crystal; symmetry; case; theory; remark; result; expt.
ReW₃S₈; P6̄m2; -; PBE+D3(BJ); -; "D_calc 7.965 g/cm³; average nearest-neighbour interatomic distance 2.405 Å; cell parameter a 3.151 Å; lattice parameter c 24.11 Å; mean distance d_avg of the 6 nearest atoms from the W site 2.408 Å"; -
Cu₂Ni₄PtCo; P3m1; at 2.5 GPa; EAM (force field); -; V/N 11.4 Å³ per atom; -
fluorite-type lutetium dihydride; -; -2% biaxial strain in the (001) plane; PBEsol; -; "N(E) within ~0.2 eV of E_F 0.190 states/eV per atom; avg. Fermi velocity v_F 7.224 10⁵ m/s; strain energy 4.208 meV per atom; average in-plane stress (σ_xx + σ_yy)/2 (tensile > 0) -3.136 GPa"; -
TiMoCo6; P-6m2; -; LAK; -; N(E) within ~0.2 eV of E_F 0.771 states/eV per atom; -
GeSi2O6; C222; +1% uniaxial strain along [100]; PBEsol; doubtful; direction-averaged hole mass m_h (harmonic mean) 2.794 m_e; -
ε-indium sulfide; -; -; HSE06@PBE; -; calculated smallest direct gap 1.703 eV; In2S3 (β, tetragonal, spinel type, I41/amd): smallest direct gap = 2.03 eV
TlCuSSe; Pmm2; -; PET-MAD-S 1.6 (machine-learned potential); -; softest optical mode frequency at q = 0 (negative if unstable) 45.33 1/cm; -
ferroelectric orthorhombic zirconia; -; -; SevenNet-l3i5 (machine-learned potential); -; V/N 11.8 Å³ per atom; volume = 11.28 Å³/atom (diffraction)
SnCs₂GeI₆; P4/mmm; at 1.5 GPa; PET-OMat-S+D3(BJ) (machine-learned potential); -; V/N 41.5 Å³ per atom; -
clinoenstatite-type magnesium metagermanate; -; +1.5% uniaxial strain along [001]; SevenNet-l3i5+D3(BJ) (machine-learned potential); -; "strain energy 1.505 meV per atom; applied uniaxial stress (σ > 0 for tension) 2.930 GPa"; -
Cr₂AgK₃O₈; P3̄m1; -; PBE; doubtful; electron effective mass 3.05 m_e; -
Hf₂SSeTe₂; P3m1; -; PBE+D3(BJ); doubtful; N(E) within ~0.2 eV of E_F 0.267 states/eV per atom; -
ZrMn2; P63/mmc; on the lattice of TiMn2; WC; -; N(E) within ~0.4 eV of E_F 1.247 states/eV per atom; -
NbTaNa₂O₆; R3̄; -; PBEsol; doubtful; direction-averaged hole mass m_h (harmonic mean) 3.784 m_e; -
NiCoAs₂; P3̄m1; -0.8% uniaxial strain along [11-20]; PBE; -; softest optical mode frequency at q = 0 (negative if unstable) 114.4 1/cm; -
RuV₂CoO₆; R3; +2% biaxial strain in the (0001) plane, other dimensions held; MACE-MPA-0 (machine-learned potential); -; "strain energy 9.689 meV per atom; average in-plane stress (σ_xx + σ_yy)/2 (tensile > 0) 6.969 GPa"; -
In₆Se₅S; -; 2D slab, +1.2% biaxial strain in its plane; LDA; -; ionisation energy 6.22 eV; -
AlFeO₃; R32; at 2 GPa; HSE03; -; calculated bandgap 3.63 eV; -
In2Al3P2As3; Imm2; -; PET-MAD-S 1.6 (machine-learned potential); -; bulk modulus 67 GPa; -
Ca₃PTaO₇; I4mm; -; LDA; -; N(E) within ~0.4 eV of E_F 0.061 states/eV per atom; -
CrNaSe₂; R3̄m; +4.5% shear strain between [0001] and [1-100]; PBEsol; -; softest optical mode frequency at q = 0 (negative if unstable) 103.5 1/cm; -
lanthanum niobate; I4₁/a; +1.5% biaxial strain in the (001) plane, other dimensions held; PBE; doubtful; electron effective mass 3.76 m_e; -
Ge₂BiSb₃Te₈; R3m; -1% biaxial strain in the (0001) plane; PBE; -; "N(E) within ~0.4 eV of E_F 0.403 states/eV per atom; strain energy 1.347 meV per atom; average in-plane stress (σ_xx + σ_yy)/2 (tensile > 0) -0.673 GPa"; -
PtSn₂S₅Se; P3m1; -1% uniaxial strain along [0001]; PBE+D3(BJ); doubtful; direction-averaged hole mass m_h (harmonic mean) 1.012 m_e; -
Ti₃NbSi₄; Pm; -; WC; -; N(E) within ~0.2 eV of E_F 0.483 states/eV per atom; -
Zr2TaNbS4Se4; -; sheet, +1.5% biaxial strain in its plane; GFN1-xTB (tight binding); -; "N(E) within ~0.2 eV of E_F 1.073 states/eV per atom; strain energy 3.015 meV per atom; mean normal membrane stress (tension positive) 0.759 N/m"; -
ordered In₀.₅Ga₀.₅S; P3̄m1; -; PET-OMAD-S+D3(BJ) (machine-learned potential); -; softest optical mode frequency at q = 0 (negative if unstable) 16.09 1/cm; -
TiZrSrBaO₆; P4₂/mmc; -; HSEsol; -; calculated bandgap 3.80 eV; -
SrAl2HfO6; Imm2; -4.5% uniaxial strain along [100], other dimensions held; HSE06@PBE; -; calculated bandgap 5.98 eV; -
ordered Sn₀.₄Si₀.₆C; R3m; -; PBE+D3(BJ); doubtful: it includes the strain energy of another functional's geometry; E_f 0.28 eV atom⁻¹; -
Hf₂CaBaO₆; P4/mmm; -; SevenNet-0 (machine-learned potential); without LO-TO splitting; highest Γ-point phonon frequency 786 1/cm; -
SnTiCa₂O₆; P4mm; -; PBEsol; -; V/N 12.5 Å³ per atom; -